Calculated properties

Compound & Symmetry & Functional & Elastic Debye temperature [K] & experiment \\
\hline
RhIr3 & Fmmm, orthorhombic & GGA-PBEsol & 463.6 & - \\
Rb2GeClBr3 & Immm, orthorhombic & optB88-vdW & 144.1 & - \\
La6NO5 & C2/m, monoclinic & GGA-PBEsol & 387.6 & - \\
V3WCr & C2/m, monoclinic & GGA-PBEsol & 366.7 & - \\
Y7Ni2Se2 & Imm2, orthorhombic & PET-OMat-S (machine-learned potential) & 272.4 & - \\
Pd5NiGeSi2 & Amm2 & GGA-PBEsol & 318.8 & - \\
Ta5Tl3 & Cmmm & PET-OMat-S (machine-learned potential) & 221.4 & - \\
Na2Cd2AsP & P-4m2 & r²SCAN & 289.7 & - \\
MgHgZn2Se3S & Cm & HSE & 233.4 & - \\
nickel monosilicide & Pmmn, orthorhombic & HSE & 553.8 & NiSi (Pnma): Debye temperature 497 K (single crystal, calorimetric, T^3 term of the low-temperature specific heat) \\
La4RuCu3 & Pmm2, orthorhombic & r²SCAN & 163.4 & - \\
Ga5PAs2Sb2 & Cm, monoclinic & MACE-MPA-0 (machine-learned potential) & 275.6 & - \\